Computed values

Crystal  Symmetry  Case  experiment  Method  Remark  Result
tetragonal ZrTiO4 (zirconium titanium oxide)  P-421m  uniaxial strain ε = +2% along [001]  -  r2SCAN+rVV10  -  hole effective mass m_h* harmonically averaged over directions 2.041 m_0; E(ε) − E(0) 5.277 meV/atom; uniaxial stress (tension positive) 7.402 GPa
tetragonal NaNbO3 (sodium niobium oxide)  P4mm  -  NaNbO3 (Pbcm): volume = 11.88 Å³/atom (diffraction)  WC  -  average volume per atom 12.3 A^3/atom
tetragonal V4Co5Sb5 (vanadium cobalt antimonide)  I-4  biaxial ε_∥ = -1%, (100) plane  -  WC  -  computed smallest direct gap 0.892 eV
orthorhombic Pb3ZrTiRuO9  Amm2  -  -  HSE06  -  electronic density of states near the Fermi level (within about 0.4 eV) 0.060 states/eV per atom; spin polarisation near the Fermi level -99.98 %; largest on-site spin moment 1.243 μ_B
tetragonal Co3Pd2Si5 (cobalt palladium silicide)  P4/mmm  -  -  LDA  doubtful: it includes the strain energy of another functional's geometry  ΔE_f -0.45 eV/atom
Ga6AlInAs7Sb  Cm  -  -  LAK  -  computed band gap 1.03 eV
layered hexagonal MgMoN2  -  (0001) plane strained biaxially by +3%, remaining dimensions unchanged  -  PBEsol  doubtful: the gap is so narrow that the bands may be inverted  electron effective mass m* 0.55 m_0
tetragonal La2FeO4 (lanthanum iron oxide)  I4/mmm  -  -  LDA  -  net spin moment 0.40 μB per atom
monoclinic Sr5BiPO2  Cm  with the lattice vectors of Ba5BiPO2  -  HSE06  -  computed band gap 1.18 eV
tetragonal Co2AgNi intermetallic  P4/mmm  -  -  PBEsol  -  ΔE_f 0.33 eV/atom
monoclinic YNaSn2S4 (yttrium sodium tin sulfide)  P2/m  -  -  r2SCAN  -  computed smallest direct gap 1.029 eV
hexagonal BaSn intermetallic  P63/mmc  with the lattice vectors of BaBi  -  optPBE-vdW  -  computed band gap 0.00 eV
monoclinic Sr2ZrHfO6 (strontium zirconium hafnium oxide)  C2/m  -  -  HSE06  -  ΔE_f -3.43 eV/atom
trigonal Ba3SSe2  P-3m1  -  -  evGW0@PBEsol  -  computed smallest direct gap 3.715 eV
cubic BaFeO3  -  -  -  TPSS  -  electronic density of states near the Fermi level (within about 0.2 eV) 0.231 states/eV per atom; spin polarisation near the Fermi level -15.58 %; largest on-site spin moment 2.933 μ_B
Mn4HgS4Te  Cm  -  -  r2SCAN  -  ΔE_f -0.81 eV/atom
monoclinic Li5AgSe4 (lithium silver selenide)  C2/m  -  -  PBEsol  -  ΔE_f -0.83 eV/atom
orthorhombic Ti5C6 (titanium carbide)  Cmmm  -  -  PBEsol  -  average volume per atom 9.6 A^3/atom
tetragonal CO2  P42/mnm  -  -  rVV10  -  lowest optical phonon frequency at Γ (imaginary shown as negative) 101.4 cm⁻¹
monoclinic MnRuCl6 (manganese ruthenium chloride)  C2/m  -  -  rev-vdW-DF2  -  average volume per atom 21.9 A^3/atom
In4Al3N6Sb  R3m  -  -  SOGGA  -  average volume per atom 15.2 A^3/atom
orthorhombic RuNi5Si6 (ruthenium nickel silicide)  Pmm2  -  -  HSE06  -  ΔE_f -0.53 eV/atom
monoclinic H4MnO2Cl2  C2/m  -  -  r2SCAN  not the ground state; doubtful  hole effective mass m_h* harmonically averaged over directions 1.966 m_0
monoclinic Ca2V3O8 (calcium vanadium oxide)  C2/m  biaxial ε_∥ = +0.75%, (001) plane  -  HSE06  -  net spin moment 0.23 μB per atom